First-principles data

revTPSS run on NbNiAl₂ (No. 119), +2% uniaxial strain along [100] finished: electronic density of states near the Fermi level (within about 0.2 eV) = 0.843 states/eV per atom, Fermi velocity averaged over the Fermi surface = 2.907 10⁵ m/s, strain energy = 0.983 meV atom⁻¹, uniaxial normal stress (compression negative) = 1.195 GPa
LDA run on Bi₂Pd (No. 139) finished: electronic density of states near the Fermi level (within about 0.2 eV) = 0.417 states/eV per atom, Fermi velocity averaged over the Fermi surface = 8.629 10⁵ m/s
PBE run on MnFePtNi₉ (No. 99) finished: net magnetic moment μ = 1.00 μB/atom
PBE0 run on HfZr2TiO8 (Cmm2), +2.4% biaxial strain in the (001) plane finished: calculated VBM–CBM gap = 4.86 eV
LDA run on spinel CoNi₂S₄, -2% biaxial strain in the (100) plane finished: electronic density of states near the Fermi level (within about 0.4 eV) = 0.552 states/eV per atom, strain energy = 8.029 meV atom⁻¹, average in-plane stress (tensile positive) = -4.838 GPa
SevenNet-l3i5 (machine-learned potential) run on TiVC₂ (No. 227) finished: volume = 9.6 Å³ per atom
EAM (force field) run on Fe₆PtAu (No. 123) finished: lowest zone-centre optic mode frequency (negative when imaginary) = 84.10 cm-1
PET-OMat-S (machine-learned potential) run on Ti₂CGe MAX phase, -0.75% uniaxial strain along [0001] finished: volume = 13.4 Å³ per atom
PBE run on Rb2VAs (P212121) finished: unit-cell parameter a = 6.030 Å, b-axis lattice constant = 8.122 Å, c-axis lattice parameter = 14.18 Å
PBEsol run on gallium monotelluride (GaTe), two-dimensional crystal, on the lattice of GaSe finished: ionization potential = 4.30 eV
PBEsol run on Pb₃In₂O₅F₂ (No. 139) finished: average electron effective mass = 0.48 mₑ
r2SCAN run on ordered LiTa₀.₅Nb₀.₅O₃ (No. 146) finished: calculated VBM–CBM gap = 3.93 eV
rev-vdW-DF2 run on PtS2 (P-3m1) (remark: without LO-TO splitting) finished: highest Γ-point phonon frequency = 341 cm-1; vs lab value: PtS2 (P-3m1): highest zone-centre phonon 343 cm⁻¹ (film, Raman)
PBE run on SnGeTe2 (Pmn21), +1.6% biaxial strain in the (010) plane finished: calculated min. direct gap = 0.433 eV
PBEsol run on Hf2W2NbN5 (Cm) finished: density = 13.81 g/cc, average nearest-neighbor distance = 2.157 Å, unit-cell parameter a = 9.843 Å, b-axis lattice constant = 4.354 Å, c-axis lattice parameter = 6.985 Å, conventional-cell β = 134.5 degrees
PBE run on MgGeNAs (P3m1), on the lattice of MgGeNSb finished: calculated min. direct gap = 0.567 eV